Pb6Sn2Te3SSe4 (space group Cm, No. 8) | DFT-r2SCAN | V/N: 30.9 A^3/atom
Cd2OS (space group I-42d, No. 122) | DFT-HSE06 | V/N: 20.5 A^3/atom
TaVSi2P2 (space group P4mm, No. 99) | SevenNet-0 (machine-learned potential) | V/N: 14.2 A^3/atom
WSnS2Te2 (space group Cm) | r²SCAN+rVV10 | V/N: 25.1 A^3/atom
BAl4PSb2As2 (space group Pm, No. 6) | DFT-r2SCAN | V/N: 22.9 A^3/atom
RuCu5 (space group Pm, No. 6) | HSE12 | V/N: 12.3 A^3/atom
NaSO2 (space group P2/c, No. 13) | DFT-PBEsol | V/N: 15.1 A^3/atom [experiment: volume = 15.05 Å³/atom (diffraction)]
Ca4MgS5 (space group Immm, No. 71) | mBEEF | V/N: 22.5 A^3/atom
ZrICl (space group Cm, No. 8) | rVV10 | V/N: 28.9 A^3/atom
WSiO4 (space group I41md, No. 109) | DFT-PBEsol | V/N: 9.4 A^3/atom
MgZnSe2 (space group Cmmm, No. 65) | DFT-HSE06 | V/N: 25.9 A^3/atom
K2CuCoH6 (space group P-3m1, No. 164) | SevenNet-l3i5 (machine-learned potential) | V/N: 12.8 A^3/atom
Ru6Ge2Si (space group P-62m) | optPBE-vdW | V/N: 14.0 A^3/atom
silicon monosulfide (space group Imma, No. 74) | r²SCAN+D3(BJ) | V/N: 23.6 A^3/atom
LiBaBiI5Cl (space group P1, No. 1) | SevenNet-l3i5 (machine-learned potential) | V/N: 42.8 A^3/atom
Mg2Pd4Pt2B (space group I4/mmm) | DFT-r2SCAN | V/N: 14.6 A^3/atom
MoOCl4 (space group I4) | rev-vdW-DF2 | V/N: 22.9 A^3/atom
Fe7Co (space group P4/mmm, No. 123) | DFT-PBEsol | V/N: 10.9 A^3/atom
InSiTe3 (space group P-31m, No. 162) | r²SCAN+D3(BJ) | V/N: 31.3 A^3/atom
Sc6SbSe5 (space group C2/m, No. 12) | DFT-r2SCAN | V/N: 21.2 A^3/atom
Ta2Se3S3 (space group Pm, No. 6) | rev-vdW-DF2 | V/N: 20.3 A^3/atom
Mg2Sc3Cu (space group P4/mmm) | SevenNet-l3i5 (machine-learned potential) | V/N: 21.3 A^3/atom
Ca2HFBr2 (space group P-4m2, No. 115) | SevenNet-0+D3(BJ) (machine-learned potential) | V/N: 19.3 A^3/atom
LaNiGe (space group P63/mmc, No. 194) | DFT-r2SCAN | V/N: 21.3 A^3/atom
InGaNSb (space group Pmn21) | MACE-MPA-0 (machine-learned potential) | V/N: 21.8 A^3/atom
SrMgZn2 (space group R-3m, No. 166) | DFT-PBEsol | V/N: 24.6 A^3/atom
Hf4Cu4Ge2Si2BiSb3 (space group Fmm2, No. 42) | DFT-r2SCAN | V/N: 18.6 A^3/atom
MgAu2Al (space group I4/mmm) | optPBE-vdW | V/N: 17.3 A^3/atom
Mo6CuPt (space group Pm-3, No. 200) | AM05 | V/N: 14.8 A^3/atom
Mo3As (space group Pm-3n, No. 223) | rSCAN | V/N: 15.0 A^3/atom
SrRhGa3 (space group I4mm) | DFT-r2SCAN | V/N: 20.2 A^3/atom
Ca4InSnGe4 (space group P4/m, No. 83) | DFT-r2SCAN | V/N: 24.2 A^3/atom